DFT results

Task: estimate the PET-MAD-S 1.6 (machine-learned potential) result for Ga5AlN2As4 (P3m1, No. 156).
Answer: formation energy from the elements -0.24 eV per atom

Q: What does LDA give for AgBC4N4 (P-43m) (-1.6% biaxial strain in the (001) plane)?
A: The energy relative to the unstrained structure is 0.194 meV atom⁻¹ and the average in-plane stress (tensile positive) is -0.111 GPa.

Task: estimate the AM05 result for NiGaPb2O6 (R3, No. 146).
Answer: net magnetization 0.21 Bohr magnetons per atom

Task: estimate the PBEsol+DMFT result for Cr3Al2C2 (Cmmm) (on the lattice of Cr3Al2B2).
Answer: largest screened d-shell local moment in the paramagnetic phase 2.106 Bohr magnetons and largest instantaneous d-shell magnetic moment 2.720 Bohr magnetons

Task: estimate the HSE03 result for IrAl3 (P63/mmc, No. 194).
Answer: cell volume per atom 15.2 Å3/atom

Task: estimate the r2SCAN result for RuNiGe2Si2 (R-3m, No. 166).
Answer: a-axis length 3.935 Å, lattice constant c 20.06 Å, theoretical density 6.689 g/cc and nearest-neighbor distance averaged over all atoms 2.393 Å

Q: What does r2SCAN give for BaMoAsO6 (P-31m, No. 162)?
A: The cell volume per atom is 14.5 Å3/atom.

Task: estimate the rVV10 result for beta-krypton difluoride.
Answer: lowest Γ-point phonon frequency excluding acoustic modes (imaginary reported as negative) 39.27 cm^-1

Task: estimate the DD-PBE0 result for H8TiAs2F6 (P-3m1, No. 164).
Answer: calculated smallest valence-to-conduction band gap at the same k-point 9.335 eV

Q: What does PBEsol give for Sc3In3TiSe8 (R-3m, No. 166)?
A: The bulk modulus is 42 GPa.

Task: estimate the PBEsol result for Pb3ZnSe3Te (Pmm2).
Answer: lowest Γ-point phonon frequency excluding acoustic modes (imaginary reported as negative) -33.76 cm^-1

Task: estimate the HSEsol result for MoCu2 (I4/mmm, No. 139).
Answer: calculated energy band gap 0.00 eV

Task: estimate the HSE12s result for Cu4Ag2PdIn3Sn2 (Pm) (+2% uniaxial strain along [001]).
Answer: calculated energy band gap 0.00 eV

Task: estimate the r2SCAN result for Zn4HgSeTe4 (P1, No. 1) (biaxially strained by +2.4% in the (001) plane).
Answer: average electron effective mass 0.08 m₀

Task: estimate the r2SCAN result for Pu2Co (P-62m, No. 189) (remark: doubtful: it relaxed to a cell whose proportions differ from the given one's by over 8%).
Answer: net magnetization 3.52 Bohr magnetons per atom

Task: estimate the r2SCAN+D3(BJ) result for GeH3Cl (chlorogermane) (Cmc21, No. 36) (biaxially strained by -2% in the (001) plane).
Answer: average electron effective mass 0.55 m₀

Task: estimate the AM05 result for Cs2CdTiO4 (I-4).
Answer: cell volume per atom 20.2 Å3/atom

Q: What does GW (G0W0@r2SCAN) give for Hg2TeS (P1, No. 1) (+3.6% strain applied along the [100] axis)?
A: The calculated energy band gap is 1.44 eV.

Task: estimate the PBEsol result for Pb5SSe2Te2 (R3m, No. 160) (remark: doubtful).
Answer: average electron effective mass 0.12 m₀

Q: What does BEEF-vdW give for LiAuSe (Cmcm, No. 63) (remark: doubtful: it relaxed to a cell whose proportions differ from the given one's by over 8%)?
A: The bulk modulus is 23 GPa.

Task: estimate the MACE-MPA-0 (machine-learned potential) result for Mg6ZnAl (Amm2).
Answer: cell volume per atom 20.7 Å3/atom

Q: What does HSEsol give for In3NAsSb (Cm, No. 8) (Cm-type order, 33% pairs of dissimilar atoms)?
A: The calculated energy band gap is 0.00 eV.

Experimentally, ScV0.5P0.5O4 (alloy, I41/amd) at ambient pressure has a band gap of 3.46 eV (295 K, diffuse reflectance).
Task: estimate the DD-r2SCANH result for Sc2VPO8 (I-4m2, No. 119) (P = 6 GPa).
Answer: calculated energy band gap 5.40 eV

Task: estimate the PBEsol result for Si4CGe3 (P3m1, No. 156).
Answer: bulk modulus 90 GPa

Measurements on Cu3Au (Pm-3m) find a formation enthalpy of -29 kJ/mol, or -0.074 eV/atom (320 K).
Task: estimate the HSE06 result for L12 Cu3Au.
Answer: formation energy from the elements -0.07 eV per atom

Task: estimate the PET-OMat-S (machine-learned potential) result for Mg3Y3AgCuZn (P-6).
Answer: cell volume per atom 22.6 Å3/atom

Q: What does PET-OMAD-S (machine-learned potential) give for Li2CdTl (F-43m, No. 216)?
A: The bulk modulus is 38 GPa.

Task: estimate the HSE06 result for Y3Sc3Al2N8 (R3m, No. 160).
Answer: cell volume per atom 11.7 Å3/atom

Task: estimate the HSE06+D3(BJ) result for LiC2N3 (Cmcm, No. 63).
Answer: calculated energy band gap 5.32 eV

Q: What does HSE06+D3(BJ) give for C30H36Br2N2O4 (P-1, No. 2) (P = 0.5 GPa)?
A: The average electron effective mass is 3.43 m₀.

Q: What does HISS+SOC give for B2 ruthenium aluminide (biaxially strained by -0.8% in the (110) plane)?
A: The D(E) averaged from about 0.2 eV below to about 0.2 eV above EF is 0.557 states/eV per atom, the avg. Fermi velocity vF is 6.974 10⁵ m/s, the energy relative to the unstrained structure is 2.332 meV atom⁻¹ and the average in-plane stress (tensile positive) is -3.719 GPa.

Q: What does HSE06 give for MnFePt3Ni3 (C2/m, No. 12)?
A: The cell volume per atom is 13.6 Å3/atom.